Calculated properties

According to HSEsol, Sr2ScMnO5F (Pmmm) (lattice parameters set to Sr2GaMnO5F values) has a maximum atom-resolved spin moment of 2.446 μB. At the r2SCAN meta-GGA level, Ca2InCrO5 (Ima2) shows a maximum atom-resolved spin moment of 2.800 μB. According to rev-vdW-DF2+U, Ni3SO6 (R3) (biaxially strained by +1.5% in the (0001) plane) (remark: not the ground state) has a maximum atom-resolved spin moment of 1.755 μB. According to DFT (PBE), Y4VGa12 (Im-3m) has a maximum atom-resolved spin moment of 0.000 μB. According to DFT (PBEsol), K2CuF4 (Fmmm) (remark: not the ground state) has a maximum atom-resolved spin moment of 0.390 μB. At the DFT (PBE) level, CoPtGe3 (Pnma) shows a maximum atom-resolved spin moment of 0.370 μB. According to HSE06 hybrid DFT, ferric antimonate (F222) (biaxially strained by +2.4% in the (100) plane) has a maximum atom-resolved spin moment of 4.013 μB. According to TPSS, Ba2TiRuO6 (P4/mmm) ((001)-plane biaxial strain: -1.5%, cell clamped out of plane) (remark: doubtful) has a maximum atom-resolved spin moment of 0.655 μB. At the PBE0 level, silver chromium diselenide (R3m) shows a maximum atom-resolved spin moment of 3.019 μB. In experiments on it, the ordered moment is 2.58 μB (layered R3m, ordered Ag, for Cr, 1.5 K, neutron powder diffraction). At the DFT (PBEsol) level, nickel(II) stannate (R-3) shows a maximum atom-resolved spin moment of 1.570 μB. According to r2SCAN meta-GGA, LuFe2O4 (C2/m) (biaxially strained by +2% in the (001) plane) has a maximum atom-resolved spin moment of 3.798 μB. At the DFT (PBEsol) level, Zr3VC4 (Pm-3m) (on the lattice of Zr3TaC4) shows a maximum atom-resolved spin moment of 0.000 μB, a Poisson's ratio (Hill) of 0.201, a longitudinal sound velocity vl (polycrystalline) of 8.216 km/s, a polycrystalline transverse sound velocity of 5.027 km/s and a Debye temperature from elastic wave velocities of 717.4 K.